Calculated properties

When NbAs2 (C2/m) is measured, a = 9.354, b = 3.381, c = 7.799 Å (on the paper's own axes). With DFT-r2SCAN, we obtain for NbAs2 (C2/m) a length of lattice vector a of 9.372 Å, a unit cell dimension b of 3.420 Å and a unit-cell edge length c of 7.846 Å.
With DFT-PBEsol, we obtain for RbO3 (P21/c) an average volume per atom of 17.3 A^3/atom.
With DFT-PBEsol, we obtain for a slab cut parallel to the (10-11) plane of V7Co6 (~8 Å thick, outermost Co replaced by Fe) (remark: doubtful: the cells may differ in a second way, such as a distortion that only some of them made, so their differences needn't come from the stated change) a mean NN distance of 2.332 Å, a z_max − z_min of the atomic positions of 7.321 Å and a distance from a substituted site to the nearest host atom in the film of 2.239 Å.
Calculations on a neutral Se interstitial in Cu6MnWSe8 (P-4m2, No. 115) (32-atom host supercell) with DFT-PBEsol yield a cell spin magnetic moment of 6 μB and a highest spin moment of any atom of 3.322 μB.
Calculations on TaRh (P2/m, No. 10) with DFT-r2SCAN yield an average volume per atom of 15.7 A^3/atom.
With DFT-r2SCAN, we obtain for YbHg3 (P6_3/mmc, No. 194) (remark: doubtful: two programs disagree under PBEsol) a heat of formation of -0.54 eV atom⁻¹.
Calculations on MnFe5Ni6 (P4/mmm) with DFT-HSE06 yield a mean density of states in a window of roughly ±0.4 eV centred on EF of 0.482 states/eV per atom, a spin polarization near the Fermi level of -59.90 % and a highest spin moment of any atom of 3.946 μB.
With DFT-PBEsol, we obtain for LiTiFePt (F-43m) a heat of formation of -0.33 eV atom⁻¹.
Calculations on chalcopyrite ZnGeSb2 with r²SCAN+D3(BJ)-ATM yield a computed largest eigenvalue gap in the neighborhood of the Fermi level of 0.215 eV and a computed energy gap between occupied and unoccupied states of 0.215 eV.
With DFT-HSE06, we obtain for CdHg4S2Se3 (I-4m2, No. 119) a computed bandgap energy of 0.24 eV.
Calculations on a neutral Sc vacancy (next to 10 Al, 2 Sc and 2 Zn) in Sc2ZnAl3 (Pmm2) (36-atom cell, from the pure elements) with DFT-HSE06 (remark: doubtful: it includes the strain energy of another functional's geometry) yield a formation energy E_f of 3.05 eV.
With DFT-PBEsol, we obtain for the (010) surface of Eu2CN2Cl2 (C2/m) (10.3 Å film) a mean NN distance of 2.053 Å, a geometric slab thickness excluding atomic radii of 8.514 Å and a shortest interatomic contact of 1.235 Å.
With DFT-PBEsol, we obtain for ZrTaC2(001) surface (P4/nmm, No. 129) (slab thickness = 9.1 Å) a mean density of states in a window of roughly ±0.2 eV centred on EF of 0.277 states/eV per atom.
Calculations on La2SnI2 (P-3m1, No. 164) with rVV10 yield a minimum optical phonon frequency ω_min at the Γ point (imaginary modes negative) of 52.43 cm⁻¹.
With BEEF-vdW, we obtain for Ba5Ag(110) surface (P4/mmm, No. 123) (slab thickness = 11.7 Å) a mean density of states in a window of roughly ±0.2 eV centred on EF of 1.476 states/eV per atom.
Calculations on Sb substituting for Pt in Tl2PtCl4Br2 (I4/mmm, No. 139) (1 of 4 replaced) with DFT-PBEsol yield a substitutional energy of -0.69 eV.
With DFT-HSE06, we obtain for SrH4N2(001) surface (I4_1/amd, No. 141) (slab thickness = 8.2 Å) a surface energy σ of 0.36 J m⁻².
In the lab, undoped MgSiAs2 (I-42d) shows a band gap of 1.83 eV. Calculations on Sn substituting for Mg in chalcopyrite MgSiAs2 (1 of 10 replaced) with DFT-HSE06 yield a computed largest eigenvalue gap in the neighborhood of the Fermi level of 1.020 eV and a computed energy gap between occupied and unoccupied states of 0.210 eV.
With DFT-PBEsol, we obtain for InAl2P2As (I-4m2) a C13 of 57.76 GPa, a C33 of 108.2 GPa, a C44 of 50.47 GPa, an isotropic Poisson ratio (VRH) of 0.280, a HV (empirical estimate) of 5.843 GPa and a longitudinal sound velocity vl (polycrystalline) of 5.841 km s⁻¹.
Calculations on BaCu2Si (P6_3/mmc, No. 194) with DFT-r2SCAN yield a length of lattice vector a of 4.169 Å, a unit-cell edge length c of 11.28 Å, a crystal density of 5.719 g/cc, a mean NN distance of 2.604 Å and a shortest interatomic contact of 2.427 Å.
With DFT-HSE06, we obtain for AgInSSe (I2_12_12_1, No. 24) a computed largest eigenvalue gap in the neighborhood of the Fermi level of 1.220 eV and a computed energy gap between occupied and unoccupied states of 1.220 eV.
Calculations on the (010) surface of CrCo2 (Cmcm) (6.4 Å film) with PBEsol+DMFT yield a computed bandgap energy of 0.00 eV.
With PET-OMat-S (machine-learned potential), we obtain for Ti3Ru3Ni2Al2 (Amm2) an average volume per atom of 13.7 A^3/atom.
Calculations on Si substituting for As in BaTaRuAs2 (I-4m2, No. 119) (1 of 10 replaced) with DFT-PBEsol yield a mean density of states in a window of roughly ±0.4 eV centred on EF of 0.516 states/eV per atom.